Computed values

- MgSn(SO4)2 (C2/m, monoclinic): r2SCAN shifted to the HSE06 gap refractive index at long wavelengths 1.75, electronic permittivity 3.06, refractive index at 589 nm 1.78, birefringence at long wavelengths 0.028, birefringence at 589 nm 0.027, Abbe number 39
- CsLiHfSe3 (P21/m, monoclinic): r2SCAN+rVV10 shifted to the HSE06 gap refractive index at long wavelengths 2.41, electronic permittivity 5.80, refractive index at 589 nm 2.72, birefringence at long wavelengths 0.240, birefringence at 589 nm 0.575, onset of direct absorption at 1 per μm 2.23 eV
- LiSr2YTe4 (P2/m, monoclinic): r2SCAN shifted to the HSE06 gap+SOC refractive index at long wavelengths 2.54, electronic permittivity 6.48, refractive index at 589 nm 2.85, birefringence at long wavelengths 0.079, birefringence at 589 nm 0.135, onset of direct absorption at 1 per μm 2.43 eV
- RaMnH9 (P63/mmc): r2SCAN shifted to the HSE06 gap refractive index at long wavelengths 1.92, electronic permittivity 3.69, refractive index at 589 nm 1.97, birefringence at long wavelengths 0.047, birefringence at 589 nm 0.052, Abbe number 28
- YRhTe (F-43m): r2SCAN shifted to the HSE06 gap refractive index at long wavelengths 3.74, electronic permittivity 14.0, refractive index at 589 nm 4.05, onset of direct absorption at 1 per μm 0.94 eV, theoretical onset above band gap 0.06 eV, onset of direct absorption at 10 per μm 1.53 eV
- Ca2Co3O8 (P-1): r2SCAN+U shifted to the HSE06 gap refractive index at long wavelengths 2.45, electronic permittivity 6.02, refractive index at 589 nm 2.68, birefringence at long wavelengths 0.330, birefringence at 589 nm 0.448, onset of direct absorption at 1 per μm 2.74 eV
- TlIn2NpCl6 (C2/m, monoclinic): r2SCAN+rVV10 shifted to the HSE06 gap refractive index at long wavelengths 1.90, electronic permittivity 3.63, refractive index at 589 nm 1.96, birefringence at long wavelengths 0.038, birefringence at 589 nm 0.052, Abbe number 20
- C9H17B9FeO2 (P-1, triclinic): r2SCAN+rVV10 shifted to the HSE06 gap refractive index at long wavelengths 1.82, electronic permittivity 3.32, refractive index at 589 nm 1.86, birefringence at long wavelengths 0.101, birefringence at 589 nm 0.127, Abbe number 29
- CsCrP2Se2S5 (C2, monoclinic): r2SCAN+rVV10 shifted to the HSE06 gap refractive index at long wavelengths 2.33, electronic permittivity 5.42, refractive index at 589 nm 2.48, birefringence at long wavelengths 0.188, birefringence at 589 nm 0.253, Abbe number 10
- NaCaVF6 (P42nm): r2SCAN+U shifted to the HSE06 gap refractive index at long wavelengths 1.44, electronic permittivity 2.07, refractive index at 589 nm 1.45, birefringence at long wavelengths 0.017, birefringence at 589 nm 0.018, Abbe number 78
- K3NaHf2S6 (C2/m, monoclinic): r2SCAN shifted to the HSE06 gap refractive index at long wavelengths 2.25, electronic permittivity 5.07, refractive index at 589 nm 2.39, birefringence at long wavelengths 0.106, birefringence at 589 nm 0.149, Abbe number 12
- Cs2CaP2O6 (R-3m): r2SCAN shifted to the HSE06 gap refractive index at long wavelengths 1.72, electronic permittivity 2.94, refractive index at 589 nm 1.73, birefringence at long wavelengths 0.012, birefringence at 589 nm 0.011, Abbe number 60
- TlCa2PuCl8 (P2/m, monoclinic): r2SCAN+rVV10 shifted to the HSE06 gap refractive index at long wavelengths 1.70, electronic permittivity 2.90, refractive index at 589 nm 1.72, birefringence at long wavelengths 0.029, birefringence at 589 nm 0.030, Abbe number 46
- CsOsF8 (P4/nmm, tetragonal): r2SCAN shifted to the HSE06 gap refractive index at long wavelengths 1.68, electronic permittivity 2.84, refractive index at 589 nm 1.72, birefringence at long wavelengths 0.037, birefringence at 589 nm 0.027, Abbe number 24
- Rb2GaSb2 (Pnma, orthorhombic): r2SCAN+rVV10 shifted to the HSE06 gap refractive index at long wavelengths 2.75, electronic permittivity 7.56, refractive index at 589 nm 3.33, birefringence at long wavelengths 0.886, birefringence at 589 nm 1.660, onset of direct absorption at 1 per μm 1.55 eV
- Sn15Os3O14 (Cm, monoclinic): r2SCAN shifted to the HSE06 gap refractive index at long wavelengths 2.60, electronic permittivity 6.75, refractive index at 589 nm 2.82, birefringence at long wavelengths 0.076, birefringence at 589 nm 0.117, onset of direct absorption at 1 per μm 2.71 eV
- Al2V4O9 (C2/c, monoclinic): r2SCAN+U shifted to the HSE06 gap refractive index at long wavelengths 2.19, electronic permittivity 4.79, refractive index at 589 nm 2.39, birefringence at long wavelengths 0.140, birefringence at 589 nm 0.348, onset of direct absorption at 1 per μm 2.34 eV
- ZrOF2 (Pca21): r2SCAN+rVV10 shifted to the HSE06 gap refractive index at long wavelengths 1.79, electronic permittivity 3.21, refractive index at 589 nm 1.81, birefringence at long wavelengths 0.021, birefringence at 589 nm 0.022, Abbe number 50
- Ag2Hg3US6 (C2/m, monoclinic): r2SCAN+rVV10 shifted to the HSE06 gap refractive index at long wavelengths 3.15, electronic permittivity 9.90, refractive index at 589 nm 3.38, birefringence at long wavelengths 0.335, birefringence at 589 nm 0.901, onset of direct absorption at 1 per μm 1.36 eV
- technetium tribromide (TcBr3) (Pmmn, orthorhombic): r2SCAN+rVV10 shifted to the HSE06 gap refractive index at long wavelengths 2.54, electronic permittivity 6.43, refractive index at 589 nm 2.37, birefringence at long wavelengths 0.684, birefringence at 589 nm 0.425, onset of direct absorption at 1 per μm 1.54 eV
- Tl2Cu2SnBr6 (C2/m, monoclinic): r2SCAN+rVV10 shifted to the HSE06 gap refractive index at long wavelengths 2.24, electronic permittivity 5.01, refractive index at 589 nm 2.42, birefringence at long wavelengths 0.087, birefringence at 589 nm 0.137, onset of direct absorption at 1 per μm 2.57 eV
- Zr6In2S (Fm-3m): r2SCAN shifted to the HSE06 gap (remark: The value of refractive_index_at_long_wavelengths lies beyond what a crystal can have, so it's doubtful) refractive index at long wavelengths 9.09, electronic permittivity 82.6, refractive index at 589 nm 3.72, onset of direct absorption at 1 per μm 0.20 eV, theoretical onset above band gap 0.08 eV, onset of direct absorption at 10 per μm 0.34 eV
- Tl3Tb2HoTe6 (C2/m, monoclinic): r2SCAN+rVV10 shifted to the HSE06 gap refractive index at long wavelengths 3.01, electronic permittivity 9.08, refractive index at 589 nm 3.52, birefringence at long wavelengths 0.069, birefringence at 589 nm 0.067, onset of direct absorption at 1 per μm 2.33 eV
- KEu(NH2)4 (C2/c): r2SCAN shifted to the HSE06 gap refractive index at long wavelengths 1.69, electronic permittivity 2.86, refractive index at 589 nm 1.80, birefringence at long wavelengths 0.130, birefringence at 589 nm 0.243, onset of direct absorption at 1 per μm 2.50 eV
- Na2Ga2GeO6 (C2/m, monoclinic): r2SCAN shifted to the HSE06 gap refractive index at long wavelengths 1.75, electronic permittivity 3.05, refractive index at 589 nm 1.77, birefringence at long wavelengths 0.082, birefringence at 589 nm 0.086, Abbe number 53
- Rb2IF (P4/nmm, tetragonal): r2SCAN+rVV10 shifted to the HSE06 gap refractive index at long wavelengths 1.64, electronic permittivity 2.68, refractive index at 589 nm 1.66, birefringence at long wavelengths 0.012, birefringence at 589 nm 0.014, Abbe number 33
- Ba4In2Se2S5 (P4/mbm): r2SCAN+rVV10 shifted to the HSE06 gap refractive index at long wavelengths 2.33, electronic permittivity 5.43, refractive index at 589 nm 2.45, birefringence at long wavelengths 0.084, birefringence at 589 nm 0.104, Abbe number 14
- AcNbO4 (I41/a): r2SCAN shifted to the HSE06 gap refractive index at long wavelengths 2.00, electronic permittivity 4.00, refractive index at 589 nm 2.04, birefringence at long wavelengths 0.049, birefringence at 589 nm 0.053, Abbe number 41
- K4Sr2SnP4 (Cc): r2SCAN+rVV10 shifted to the HSE06 gap refractive index at long wavelengths 2.47, electronic permittivity 6.11, refractive index at 589 nm 2.80, birefringence at long wavelengths 0.054, birefringence at 589 nm 0.048, onset of direct absorption at 1 per μm 1.71 eV
- C17H11IN6 (Cc): r2SCAN+rVV10 shifted to the HSE06 gap refractive index at long wavelengths 1.87, electronic permittivity 3.51, refractive index at 589 nm 2.21, birefringence at long wavelengths 0.302, birefringence at 589 nm 0.289, onset of direct absorption at 1 per μm 2.13 eV
- calcium carbonate (CaCO3) (Pnma, orthorhombic): r2SCAN shifted to the HSE06 gap refractive index at long wavelengths 1.61, electronic permittivity 2.60, refractive index at 589 nm 1.63, birefringence at long wavelengths 0.117, birefringence at 589 nm 0.122, Abbe number 66; vs lab value: refractive index 1.63 (aragonite, at 589 nm, single value), size of the birefringence 0.155 (aragonite, at 589 nm, gamma minus alpha); CaCO3 (R-3c): electronic permittivity 2.63 (in the basal plane, infrared reflectance)
- C14H14N2O (P-1, triclinic): r2SCAN+rVV10 shifted to the HSE06 gap refractive index at long wavelengths 1.87, electronic permittivity 3.50, refractive index at 589 nm 1.99, birefringence at long wavelengths 0.534, birefringence at 589 nm 0.687, Abbe number 7.5